DFT results

| Crystal | Symmetry | Case | measured | Functional | Remark | Calculated electronic band gap [eV] |
|---|---|---|---|---|---|---|
| FeBiSbTe4 | R3m | sheet, 1 layer | - | optB88-vdW | - | 0.0 |
| Bi$_4$Te$_3$S$_3$ | - | atomically thin sheet | - | DFT-PBEsol | - | 0.5 |
| V$_4$Fe$_4$Bi$_3$Sb | P$\bar{4}$3m, #215 | - | - | DFT (LDA) | - | 0.2 |
| zinc-blende ScN | - | - | ScN (Fm-3m): band gap 0.9 eV | GW (G₀W₀@PBE) | - | 3.4 |
| TaWO$_4$ | Cmmm, #65 | (010) facet, slab thickness = 7.1 Å | - | DFT-PBEsol | - | 0.0 |
| MgZnO$_2$ | P3m1, #156 | (11$\bar{2}$0) facet, slab thickness = 6.6 Å | Mg0.5Zn0.5O (alloy): band gap 4.5 eV (film, metastable solid solution) | HSE06@PBE | - | 3.9 |
| K$_2$PtH$_4$ | I4/mmm, #139 | (100) facet, slab thickness = 5.7 Å | - | HSE06@PBE | - | 4.2 |
| HgZnSe$_2$ | P6$_3$mc, #186 | (10$\bar{1}$0) facet, slab thickness = 10.8 Å | - | PBE+D4 | - | 0.6 |
| rock-salt BaO | - | (001) facet, slab thickness = 8.2 Å | bulk BaO (Fm-3m): band gap 4.2 eV (single crystal) | SCAN | - | 2.4 |
| Mg2ZnO3 | I4/mmm | (001) surface, 6.3 Å film | - | PBE0@PBE | - | 4.7 |
| ScSbSe$_2$Te | R3m, #160 | atomically thin sheet, 3 ML | - | vdW-DF-cx | - | 0.0 |
| fluorite CdF2 | Fm-3m | - | band gap 8.0 eV (approximate) | HSE06@PBE | - | 4.9 |
| YB$_6$ | Pm$\bar{3}$m, #221 | (111) facet, slab thickness = 7.1 Å | - | DFT-r2SCAN | - | 0.0 |
| CaF$_2$ | Fm$\bar{3}$m, #225 | - | band gap 12.0 eV | PBE0@PBE | - | 10.0 |
| In$_3$Ga$_2$N$_5$ | Cm, #8 | - | - | DFT-PBEsol | doubtful: the gap is so narrow that the bands may be crossed or inverted | 0.1 |
| Ruddlesden-Popper Ba$_2$SnO$_4$ | I4/mmm, #139 | (001) facet, slab thickness = 13.2 Å | - | DFT (LDA) | - | 2.7 |
| NaAlGe | P4/nmm, #129 | (100) facet, slab thickness = 4.2 Å | - | DFT-PBE | doubtful: the gap is so narrow that the bands may be crossed or inverted | 0.1 |
| alpha-MoCl$_3$ | C2/m, #12 | - | - | HSE06@PBE | - | 1.5 |
| TaSTe | R3m, #160 | - | - | rVV10 | - | 0.0 |
| GaP | R$\bar{3}$m, #166 | (11$\bar{2}$0) facet, slab thickness = 5.8 Å | bulk GaP (phase not stated): band gap 2.3 eV (indirect, approximate) | PBE+D3(BJ) | - | 0.2 |
| beta-MgCl2 | P-3m1 | sheet, 2 layers | bulk MgCl2 (R-3m): band gap 9.2 eV | DFT (LDA) | - | 5.6 |
| InScGaAlO$_6$ | R3, #146 | - | - | DFT-PBEsol | - | 3.1 |
| PbSnTe$_2$ | P4/mmm, #123 | (110) facet, slab thickness = 6.4 Å | - | DFT-r2SCAN | - | 1.0 |
| CuAlI$_4$ | C2/m, #12 | - | - | PBE+D3(BJ) | - | 0.4 |